Computed values

Q: What does N12 give for CaTiIrIn (F-43m, no. 216)?
A: The bulk modulus is 120 GPa.

Task: estimate the WC result for Rb2AuH5 (I4mm, no. 107) (+3.6% biaxial strain parallel to (001), zero out-of-plane strain).
Answer: lowest optical phonon at the zone centre (negative if imaginary) 60.06 cm⁻¹

Q: What does GFN1-xTB (tight binding) give for WZ AlAs?
A: The energy relative to the zinc blende structure is -0.11 meV/atom.

Task: estimate the HSE12s result for HfZrS4 (C2/m) (-4.5% uniaxial strain along [010]).
Answer: calculated band gap 1.20 eV

Task: estimate the DFT-PBEsol result for IrPtNi2Si2 (P4mm, no. 99).
Answer: bulk modulus 251 GPa

Q: What does BEEF-vdW give for LiZrRhPb (F-43m, no. 216)?
A: The Poisson's ratio (Hill average) is 0.301, the longitudinal speed of sound in a polycrystal is 4.301 km/s, the transverse speed of sound in a polycrystal is 2.296 km/s and the elastic Debye temperature is 292.0 K.

Task: estimate the OFR2 result for AgGa2Ge (P4/mmm, no. 123) (remark: doubtful: it relaxed to a cell whose proportions differ from the given one's by over 8%).
Answer: formation energy 0.20 eV/atom

Task: estimate the DFT-PBEsol result for Ag2TiS3 (Cc, no. 9).
Answer: bulk modulus 46 GPa

Q: What does DFT-HSE06 give for NbMoPt6 (P-6m2, no. 187)?
A: The density of states within about 0.4 eV of the Fermi level is 0.409 states/eV per atom, the shear modulus (Hill average) is 113.1 GPa, the Young's modulus (Hill average) is 300.0 GPa, the highest zone-centre vibration of the computed cell is 194.0 cm⁻¹, the energy of mixing from MoPt3 and NbPt3 in the P63/mmc structure is -1.815 meV/atom and the Poisson's ratio (Hill average) is 0.327.

Q: What does PET-OMat-S (machine-learned potential) give for TiSi3C4 (Amm2)?
A: The shear modulus (Hill average) is 110.7 GPa, the Young's modulus (Hill average) is 277.5 GPa, the Poisson's ratio (Hill average) is 0.253, the longitudinal speed of sound in a polycrystal is 10.04 km/s, the transverse speed of sound in a polycrystal is 5.770 km/s and the elastic Debye temperature is 851.6 K.

Task: estimate the DFT (LDA) result for RbCdYBr3Cl3 (P1, no. 1) (remark: doubtful: it includes the strain energy of another functional's geometry).
Answer: energy of mixing from RbCdYBr6 and RbCdYCl6 in the P312 structure -1.673 meV/atom

Task: estimate the DFT-PBEsol result for TaZr2S5Se (P3m1, no. 156) (at the lattice parameters of TaMo2S5Se).
Answer: density of states within about 0.2 eV of the Fermi level 0.577 states/eV per atom

Task: estimate the HSE12s result for rutile GeO2 (applied [001]–[110] shear of +4.5%) (remark: without LO-TO splitting).
Answer: highest zone-center phonon frequency 901 cm-1
Experiment gives unstrained GeO2 (rutile-type, P42/mnm) a highest zone-centre phonon of 873 cm⁻¹ (300 K, micro-Raman spectroscopy).

Q: What does DFT (LDA) give for orthorhombic MgSiN2 (Pna21, no. 33)?
A: The calculated band gap is 4.13 eV.
Measurements on it find a band gap of 5.6 eV (X-ray emission and absorption).

Q: What does SevenNet-0 (machine-learned potential) give for NbAl (Fd-3m) (remark: without LO-TO splitting)?
A: The highest zone-center phonon frequency is 235 cm-1.

Q: What does WC give for ZnCd5S4Te2 (P1, no. 1) (remark: doubtful: it includes the strain energy of another functional's geometry)?
A: The energy of mixing from Zn3S2Te and Cd3S2Te in the Imm2 structure is 5.564 meV/atom.

Q: What does DFT-PBEsol give for GaAl6Sb7 (I-4m2, no. 119)?
A: The mean electron effective mass is 0.15 m_e.

Task: estimate the optB88-vdW result for Ni3Ag (C2/m).
Answer: density of states within about 0.4 eV of the Fermi level 1.343 states/eV per atom, spin polarisation near the Fermi level -58.88 % and largest spin moment on one atom 0.655 μB

Q: What does rVV10 give for CH2N4 (P1, no. 1) (6 GPa)?
A: The volume is 8.4 Å³/atom.

Task: estimate the DFT-r2SCAN result for Al6PAs5 (C222).
Answer: calculated smallest direct gap 1.806 eV

Q: What does LDA (VWN) give for Mo3Ru (P4/mmm, no. 123)?
A: The density of states within about 0.2 eV of the Fermi level is 1.193 states/eV per atom and the mean Fermi velocity is 3.442 10⁵ m/s.

Task: estimate the DFT-r2SCAN result for CuGaSn2O6 (R3, no. 146).
Answer: volume 11.3 Å³/atom

Task: estimate the r2SCAN+D4 result for Rb2Ca2SbBi (P4mm, no. 99) (uniaxial strain ∥ [100]: -3%) (remark: without LO-TO splitting).
Answer: highest zone-center phonon frequency 204 cm-1

Q: What does LAK give for rock-salt CdO (+0.8% equibiaxial strain in (001))?
A: The energy relative to the unstrained cell is 0.767 meV/atom and the mean in-plane stress, positive in tension is 1.408 GPa.